Simulation summary

Compound, Symmetry, Theory, Remark, Result, experimental value
orthorhombic RbKZnPb, "Amm2, orthorhombic", HSE06, -, calculated E_g 0.4 eV, -
Sc6RhZn5, Cmmm, r²SCAN, "metallic, and in good metals electrons carry most of the heat", B/G 1.80; longitudinal speed of sound 5.43 km/s; shear wave velocity 3.07 km/s; mean sound speed 3.41 km/s; T_Debye 387 K; minimum lattice thermal conductivity 0.93 W/m·K, -
monoclinic Ta2W3Mo2, "C2/m, monoclinic", r²SCAN, -, magnitude of the Mo quadrupole coupling constant 0.781 MHz; highest-frequency Mo NQR line 0.234 MHz, -
C9H10N2, P21, r2SCAN+rVV10, -, cell volume per atom 9 Å^3/atom, "volume = 9.33 Å³/atom (153 K, diffraction)"
tetragonal Mg2GeS4, "I-42m, tetragonal", HSE06, -, calculated minimum direct band gap 4.31 eV; calculated E_gap with SO coupling 4.04 eV, -
Ti5TaNb2, Cm, r²SCAN, -, nearest-neighbour bond length d(Ti–Nb) 2.78 Å; nearest-neighbour bond length d(Ti–Ta) 2.79 Å; shortest Ti–Ti bond length 2.80 Å, -
monoclinic Rb2YBiSe4, "P2/m, monoclinic", r2SCAN shifted to the HSE06 gap + SOC, -, "refractive index (589 nm, nearly ⊥ ab plane) 2.81; refractive index for 589 nm light polarised at an angle of 6° to the a-axis 3.31; index of refraction for b-polarized light (589 nm) 3.42", -
monoclinic Cr4MnGa, "C2/m, monoclinic", r²SCAN, -, cell volume per atom 14 Å^3/atom, -